Calculated properties

According to DFT (PBE), LaNbO₄ [Cmmm] has a volume of 15 Å³/atom. As measured, LaNbO4 (C2/c) has a volume of 13.95 Å³/atom (diffraction). At the SevenNet-0 (machine-learned potential) level, ordered PbHf₀.₅Ti₀.₅O₃ [Fm3̄m] (uniaxially strained by +2.4% along [110]) shows a volume of 14 Å³/atom. At the MACE-MPA-0 (machine-learned potential) level, Ta4Co7Cu [C2/m] (+0.5% biaxial strain in the (100) plane) shows a volume of 13 Å³/atom. At the PET-MAD-S 1.6 (machine-learned potential) level, ZrAlB4 [Pmmm] (+2% biaxial strain in the (001) plane) shows a volume of 10 Å³/atom. At the MACE-MPA-0 (machine-learned potential) level, ordered NbAs₀.₅P₀.₅ [Imm2] (uniaxially strained by +0.5% along [100]) shows a volume of 17 Å³/atom. At the Stillinger-Weber (force field) level, ordered ZnSe₀.₄Te₀.₆ [I4̄m2] (uniaxially strained by -3% along [001]) shows a volume of 26 Å³/atom. At the rev-vdW-DF2 level, 1T-TiSe₂ shows a volume of 21 Å³/atom. Measurements on it find a volume of 21.60 Å³/atom (diffraction). At the PET-OMat-S (machine-learned potential) level, InGaAl2O6 [Cm] (remark: doubtful: it relaxed to a cell whose proportions differ from the given one's by over 8%) shows a volume of 11 Å³/atom. At the DFT (PBE) level, InGa₃Al₂P₆ [Pm] shows a volume of 22 Å³/atom. According to DFT (PBEsol), Ba₂TiSnO₆ [P4/mmm] ((100) plane strained biaxially by +1.6%) has a volume of 14 Å³/atom. At the DFT (PBEsol) level, ordered Hf₀.₅Ti₀.₅C [C2/m] ((100) plane strained biaxially by +2.4%) shows a volume of 11 Å³/atom. At the DFT (PBE) level, Mg₂PdZn [P4/mmm] (uniaxially strained by -0.5% along [001]) shows a volume of 17 Å³/atom. At the DFT (PBE) level, ordered Na₀.₅Li₀.₅Cl₀.₅Br₀.₅ [R3m] shows a volume of 22 Å³/atom. At the DFT (r2SCAN) level, HfMoN₂ [P3̄m1] (P3̄m1 atomic arrangement with 8% mixed pairs) shows a volume of 11 Å³/atom. At the DFT (PBE) level, NaLiO8Cl2 [Amm2] (+2.4% biaxial strain in the (100) plane) shows a volume of 14 Å³/atom. According to PET-OMAD-S+D3(BJ) (machine-learned potential), ordered W₀.₇₅Mo₀.₂₅S₁.₅Te₀.₅ [Pm] ((001) plane strained biaxially by +1.5%) has a volume of 19 Å³/atom.